First-principles data

[r²SCAN] LaO7SbSnSr [Imma], (010) slab: E_surf = 1.44 J/m^2
[r²SCAN] Li2LuN3Si [C2/m]: bulk modulus K = 91 GPa
[r²SCAN] Ta3CdP2S2 [P-62m]: formation energy = -0.98 eV per atom
[r²SCAN+rVV10] Cu2GeSe2Te [Cc], (13-1) slab: E_surf = 0.52 J/m^2
[G0W0@r²SCAN (with r²SCAN's spin-orbit coupling added)] AgPt2S2Se [C2/m]: calculated G0W0+SOC direct band gap = 0.60 eV, calculated offset of the smallest direct gap above the band gap in G0W0 with SOC = 0.18 eV
[r²SCAN] ThN2 [C2/m]: decomposition energy (negative if stable) = 27 meV atom⁻¹
[r²SCAN+rVV10] BaTiN2 (barium titanium nitride) [Pbca]: bulk modulus K = 96 GPa
[RPA, on RPBE's structures] Cu2PtAl [I-4m2], (112) surface, sites: 1: E_ads(H) from the RPA = -0.35 eV
[r²SCAN] Cu3Au-type Ir3Ta: atomic volume = 14.8 Å³/atom [experiment: volume 14.70 Å³/atom (diffraction)]
[r²SCAN+U] Li2NiO3 (lithium nickel oxide) [C2/c]: atomic volume = 7.9 Å³/atom
[r²SCAN] cubic O3SnSr: density = 6.31 g/cm³, decomposition energy (negative if stable) = 35 meV atom⁻¹, cohesive energy per atom = 5.16 eV per atom [experiment: O3SnSr (perovskite, Pnma): density 6.434 g/cm³ (from unit-cell volume)]
[r²SCANh] AsCa16La7O48Sb8 [P1]: atomic volume = 13.9 Å³/atom
[r²SCAN] C2Cd3O6 [R-3c], (0001) slab (remark: perhaps lowered by a distortion): E_surf = 0.19 J/m^2
[r²SCAN] Mg3Hf4Co4Cu3Sb7 [Imm2], (172) surface, no spin (remark: may be polar): E_surf = 1.44 J/m^2
[r²SCAN] ZnBe2S3 (zinc beryllium sulfide) [P31], (10-10) slab: E_surf = 0.56 J/m^2
[RPBE] MnCoNiGe (manganese cobalt nickel germanide) [F-43m], (110) slab (remark: on (110), C next to Co, Mn and Ni, O to Mn and Ni): dissociative adsorption barrier of gas-phase CO (RPBE) = 1.08 eV, dissociation barrier of adsorbed CO (RPBE) = 2.68 eV, DFT-RPBE transition state energy for dissociative chemisorption of CO = 1.08 eV
[r²SCAN] Sr5Rh16O32 (strontium rhodium oxide) [P2/m] (remark: the magnetic order is undecided): maximum local magnetic moment = 0.18 μB, saturation magnetisation μ_0M_s = 0.07 T, Fermi-level spin polarization magnitude = 56 %, min(E_non-FM) − EFM = 0.0 meV per magnetic atom
[GGA-PBEsol] SrY2Sc2Si2S [P4/nmm], compare: mixture: GGA-PBEsol atomic volume = 23.23 Å³/atom, PBEsol formation energy = -1.059 eV per atom, maximum local magnetic moment (PBEsol) = 0.08 μB
[r²SCANh] Al26As26TeZn [F-43m]: calculated electronic band gap = 2.13 eV
[r²SCAN+rVV10] PbIn4Te3 [I4/mcm]: density = 7.13 g/cm³, decomposition energy (negative if stable) = 71 meV atom⁻¹, cohesive energy per atom = 2.92 eV per atom, D(EF) = 0.06 per eV per atom
[r²SCAN] WC-type NNb: net spin moment = 0.00 μB per atom
[r²SCAN+rVV10] Tl11Nb8Se16 [R3m], (0001) surface: E_surf = 0.23 J/m^2
[r²SCAN] Al2LiMg2NaTe8Zn2 [P-4]: G = 14 GPa, elastic modulus = 38 GPa
[the study of a defect (r²SCAN+rVV10, against HSE06's band edges)] BCuS2 [Pna21], H at an interstitial site (H_i): defect formation energy at mid-gap under the most favorable growth conditions = 1.53 eV, H⁺ interstitial formation energy at the valence band edge = 1.06 eV